We ran LAK on ordered KCl₀.₇₅Br₀.₂₅ (#47) (-2.4% equibiaxial strain in (010)) (remark: doubtful) and found that its hole mass (harmonic mean over directions) is 0.953 m_e.
When PtRu₃ (#25) is calculated with PBEsol, the density of states within about 0.2 eV of the Fermi level is 1.045 states/eV per atom and the mean Fermi velocity is 3.923 10⁵ m/s.
When Y₅Si₃C (#193) (uniaxial [11̄00] strain of +3.6%, laterally clamped) is calculated with PBE, the mean distance to the nearest neighbour is 2.785 Å, the shortest distance from Si to its first shell of neighbours is 3.004 Å and the longest distance from Si to its first shell of neighbours is 3.238 Å.
We ran revPBE on marcasite CrSb₂ and found that its magnetic moment is 0.7 μB per atom. In experiments on CrSb2 (I4/mcm), the saturation moment per atom is 0.4 μB (saturation moment).
When Al₇As₄Sb₃ (#160) (-0.5% equibiaxial strain in (0001)) is calculated with LDA (remark: doubtful), the electron effective mass is 0.35 electron masses.
When ScTiLa₂O₆ (#148) is calculated with PBE, the formation energy is -3.4 eV per atom.
When hcp Ni is calculated with CHGNet 0.3.0 (machine-learned potential), the lowest optical phonon at the zone centre (negative if imaginary) is 157.0 cm⁻¹.
When NiPtNb (#44) is calculated with PET-OMat-S (machine-learned potential), the shear modulus (Hill average) is 84.79 GPa, the Young's modulus (Hill average) is 224.9 GPa, the Poisson's ratio (Hill average) is 0.326, the longitudinal speed of sound in a polycrystal is 5.027 km/s, the transverse speed of sound in a polycrystal is 2.552 km/s and the elastic Debye temperature is 347.3 K.
When Ni₄ZrCe (#216) is calculated with PBEsol, the lattice constant a is 6.973 Å, the density is 9.130 g/cm³, the mean distance to the nearest neighbour is 2.602 Å, the shortest distance from Zr to its first shell of neighbours is 2.890 Å and the longest distance from Zr to its first shell of neighbours is 3.020 Å.
We ran PET-OMat-S (machine-learned potential) on Al₂YScO₆ (#164) (-2% equibiaxial strain in (0001)) and found that its volume is 11 Å³ per atom.
When MgBrI (#156) (uniaxial [112̄0] strain of +1.6%, laterally clamped) is calculated with PBE+D3(BJ), the lowest optical phonon at the zone centre (negative if imaginary) is 76.62 cm⁻¹.
We ran LDA on rhombohedral MoS₂ and found that its volume is 17 Å³ per atom. Experimentally, it has a volume of 17.73 Å³/atom (diffraction).
When PtAl7 (Cmmm) is calculated with EAM (force field), the lowest optical phonon at the zone centre (negative if imaginary) is 81.45 cm⁻¹.
When ordered Mg₀.₅Zn₀.₅TiO₃ (#146) (-0.5% equibiaxial strain in (0001)) is calculated with PBE (remark: doubtful), the electron effective mass is 3.32 electron masses.
When NbMo5 (Cmmm) (-1% biaxial strain in the (001) plane) is calculated with PBEsol, the density of states within about 0.2 eV of the Fermi level is 0.556 states/eV per atom, the energy relative to the unstrained cell is 4.670 meV/atom and the mean in-plane stress, positive in tension is -4.391 GPa.
We ran PET-OMat-S (machine-learned potential) on CuGe₂ (#140) (I4/mcm before relaxation) and found that its energy relative to the Fmmm structure is 0.150 meV/atom.